cubic AlCo4Ti (F-43m); PBEsol; N(E) within ~0.4 eV of EF: 1.313 states/eV per atom
2H-WTe2 (P63/mmc), sheet, 2 layers; PBE; VBM depth below vacuum: 4.64 eV
ZB InP, neutral F in an interstitial position, 32-atom supercell; PBE; maximum atomic displacement in the host lattice: 0.133 Å
wurtzite SZn (P6_3mc); HSE06@PBE; calculated direct band gap: 3.466 eV; vs observed: band gap = 3.91 eV (2H, 2 K, gap at Gamma)
trigonal C5GeSn6 (P3m1), Ga-on-Sn substitution (site 3 of 6), x_Ga = 16.7%; r2SCAN+rVV10; a: 3.553 Å; c: 18.64 Å; average distance from the dopant site to its 3 nearest neighbors: 2.077 Å; change in cell volume per atom: -3.780 %
TaTiO4 (Cmmm), (010) surface, 13.6 Å film; LDA (remark: doubtful: it includes the strain energy of another functional's geometry); E_surf: 0.85 J/m2
monoclinic ordered MoS0.5Se1.5 (Cm), nanosheet, thickness of 2 layers; LDA (remark: doubtful); E_vac − E_CBM: 4.05 eV
(010)-oriented M'-type O4TaY surface, 10.8-Å-thick slab; BLYP (remark: doubtful: it includes the strain energy of another functional's geometry); E_surf: 0.46 J/m2
Pd2Cu3 (R-3m), (10-11) surface, 7.0 Å film; PBE; average nearest-neighbor distance ⟨dNN⟩: 2.520 Å; distance between the top and bottom atomic planes of the slab: 5.825 Å; shortest interatomic contact: 2.474 Å
cubic BaNbO6SrTi (F-43m); PBE; heat of formation: -2.95 eV/atom
(11-20)-oriented trigonal CuLuS2 surface (P3m1), 7.6-Å-thick slab; HSEsol; VBM depth below vacuum: 5.48 eV
Zn5S3Se2 (Cm), neutral S vacancy (site 3 of 3), 30-atom cell; PBEsol; mean outward relaxation of the nearest neighbours around the defect: -0.239 Å; maximum atomic displacement in the host lattice: 0.676 Å
rhombohedral ordered In0.5Ga1.5O3 (R3); PBEsol; a: 5.130 Å; c: 13.69 Å; mass density: 6.707 g/cm3; average nearest-neighbor distance ⟨dNN⟩: 1.955 Å; average distance from Ga to its 6 nearest neighbors: 2.014 Å
(110)-oriented anatase O2Ti surface (I4_1/amd), 12.0-Å-thick slab; HSE06; VBM depth below vacuum: 7.79 eV; vs observed: O2Ti (anatase, I41/amd): ionisation energy = 7.3 eV (valence band maximum relative to vacuum)
rhombohedral BrNZr (R-3m), nanosheet, thickness of 2 layers; PBE+D3(BJ); cleavage energy Ecl: 0.31 J/m2
monoclinic ordered In0.5Ga0.5Se (Cm); PBE+D3(BJ); average interlayer spacing: 8.128 Å
monoclinic InSe, nanosheet, thickness of 2 layers; LDA; E_vac − E_CBM: 4.13 eV; vs observed: InSe (layered, R3m): electron affinity = 4.45 eV (few layers)
(100)-oriented orthorhombic ordered Hf0.5Zr0.5O2 surface (Pmmn), 5.4-Å-thick slab; PBEsol; E_vac − E_CBM: 2.17 eV
(100)-oriented orthorhombic O4TiV surface (Cmmm), 12.9-Å-thick slab; PBE; magnetic moment per atom: 0.17 Bohr magnetons per atom
rhombohedral K4P2Zn (R-3m); HSE06; calculated direct band gap: 1.652 eV
tetragonal Al5CoNi4 (P4/mmm); SevenNet-0 (machine-learned potential) (remark: without LO-TO splitting); highest Γ-point phonon frequency: 313 cm-1
HfS2SeSnTe, nanosheet; PBE; heat of formation: -0.77 eV/atom
AlAs3GaIn, film, in (100) orientation,, thickness ≈ 8 Å, indexed as {100} in the underlying tetragonal cell, P substituted for the outermost As; HSE06@PBE; calculated direct band gap: 1.811 eV
TiVSi4 (Amm2); PBE (remark: doubtful: it includes the strain energy of another functional's geometry); heat of formation: -0.39 eV/atom